{"compound": "Th₃In₂C (061) surface", "space_group": "Cmmm, orthorhombic", "method": "DFT-r2SCAN", "work function [eV]": 3.18}
{"compound": "Sr₅Ta₄O₁₅", "space_group": "P-3c1, trigonal", "method": "DD-RSH-CAM with spin-orbit coupling", "theoretical band gap [eV]": 6.08, "observed": "Sr5Ta4O15 (P-3m1): band gap 4.51 eV (powder, optical absorption)"}